First-principles data

* TaTi5Sb2 (P-4m2), neutral Ta_Sb center, 32 atoms per supercell: r²SCAN DOS near E_F (about ±0.4 eV) 1.203 states/eV per atom
* In3GaZn8La3 (P1), closely spaced dopants: HSE (remark: doubtful: it includes the strain energy of another functional's geometry) E_int of the pair (< 0 for attraction) 0.048 eV
* Nb2CuSb3 (P-4m2): HSE calculated bandgap 0.0 eV
* La3P2 (11-20) surface (R-3m), 8.3 Å thick film: GGA-PBEsol work function φ 2.8 eV
* HfCu2Sr2Se5 (010) surface (C2/m), 6.0 Å thick film: r²SCAN surface energy σ 0.7 J/m2
* La2Cl5At (Pm), neutral v_Cl center (site 5 of 5), 32 atoms per supercell: GGA-PBEsol total spin magnetic moment of the cell 1 Bohr magnetons, maximum spin magnetic moment on a single atom 0.134 Bohr magnetons
* Tl2HgSiTe4 (I-42m), neutral Si vacancy, 32-atom cell: HSE calculated maximum gap around the Fermi energy 1.022 eV, calculated gap between the highest occupied and lowest unoccupied levels 1.022 eV
* CuGe2As3 (Cc), Al_Ge center (site 1 of 2), site fraction 1/12: r²SCAN substitutional energy -1.0 eV
* WC-type ZrSe (11-20) surface, 21.2 Å thick film: GGA-PBEsol DOS near E_F (about ±0.2 eV) 0.503 states/eV per atom
* AlPtHf (P-62m): HSE DOS near E_F (about ±0.2 eV) 0.295 states/eV per atom
* WTaGe (10-10) surface (P-62m), 12.2 Å thick film: HSE work function φ 4.6 eV
* CsRb3F8 (Immm): r²SCAN mean bond length at the Rb site for 2-fold coordination 2.674 Å
* NaIO3 (Pnma), (100) surface, 9.6 Å film: HSE calculated min. direct gap 5.094 eV
* GaCu4Pd7 (P-3m1): GGA-PBEsol DOS near E_F (about ±0.4 eV) 0.652 states/eV per atom, C11 287.3 GPa, C12 158.1 GPa, C13 109.2 GPa, C33 337.2 GPa, C44 31.74 GPa
* GaFe2Y2 (P2/m): GGA-PBEsol DOS near E_F (about ±0.4 eV) 0.981 states/eV per atom, Voigt–Reuss–Hill shear modulus 40.61 GPa, Young's modulus (Voigt–Reuss–Hill average) 106.1 GPa, ν_H 0.306, v_L (polycrystal) 4.766 km/s, polycrystalline transverse sound velocity 2.520 km/s
* HgSnS2 (11-20) surface (P-3m1), 5.4 Å thick film: HSE surface energy σ 0.3 J/m2
* InBi4Se7 (P-3m1), neutral Bi vacancy (site 1 of 2), 36-atom cell, from the pure elements: r2SCAN+D3(BJ) defect formation enthalpy ΔH_f 0.1 eV
* ThOPo (P4/nmm), sheet, 2 layers: DFT-LDA electron affinity χ 4.7 eV
* HgCd2Te3, thin (100)-oriented layer, film thickness ca. 14 Å, Miller–Bravais indices {11-20} in the underlying hexagonal lattice: GGA-PBEsol electron affinity χ 4.2 eV
* LiIrPb2O6 (R3): HSE DOS near E_F (about ±0.4 eV) 0.292 states/eV per atom
* Ti5In3 (P63/mcm), Mg substituting for In, 1 in 12: rMS-RPBEl DOS near E_F (about ±0.4 eV) 1.200 states/eV per atom
* FeSi-type RuSi (P213), Co substituting for Ru, 1 in 16: HSE calculated maximum gap around the Fermi energy 0.349 eV, calculated gap between the highest occupied and lowest unoccupied levels 0.000 eV, total spin magnetic moment of the cell 1 Bohr magnetons, maximum spin magnetic moment on a single atom 1.520 Bohr magnetons [measured: undoped RuSi (P213): band gap = 0.26 eV (electrical transport)]
* KAg2VO4 (I-42m), (100) surface, 14.5 Å film: DFT-LDA ionization energy 5.7 eV
* layered perovskite distrontium ruthenate (I4/mmm), Rh_Ru center, site fraction 1/5: r²SCAN (remark: doubtful) DOS near E_F (about ±0.4 eV) 0.209 states/eV per atom, total spin magnetic moment of the cell 9.079 Bohr magnetons, maximum spin magnetic moment on a single atom 1.315 Bohr magnetons
* LaYSbBi (R3m): WC DOS near E_F (about ±0.4 eV) 0.194 states/eV per atom
* LaCsTe2 (R-3m), neutral v_Te center, 28-atom simulation cell, with respect to the elemental phases: AM05 (remark: doubtful: it includes the strain energy of another functional's geometry) defect formation enthalpy ΔH_f 3.8 eV
* Ir2BaAs2 (101) surface (I4/mmm), 15.4 Å thick film: r²SCAN surface energy σ 0.8 J/m2
* InNaSb (P1), neutral Na_i center, 36 atoms per supercell: HSE calculated maximum gap around the Fermi energy 0.211 eV, calculated gap between the highest occupied and lowest unoccupied levels 0.000 eV
* Si11C3 (Cm), neutral Si vacancy (site 6 of 11), 42-atom cell: GGA-PBEsol (remark: doubtful: a label or description may not fit the structure that was computed) DOS near E_F (about ±0.4 eV) 0.189 states/eV per atom
* V3Ba2O9 (P21): r2SCAN0 (remark: doubtful) calculated maximum gap around the Fermi energy 4.152 eV
* NiLaSi2 (11-20) surface (R-3m), 3.9 Å thick film: AM05 DOS near E_F (about ±0.2 eV) 0.887 states/eV per atom
* Al4Ni3Pt (I4/mmm): BEEF-vdW (remark: doubtful: it includes the strain energy of another functional's geometry) E_f -0.7 eV atom⁻¹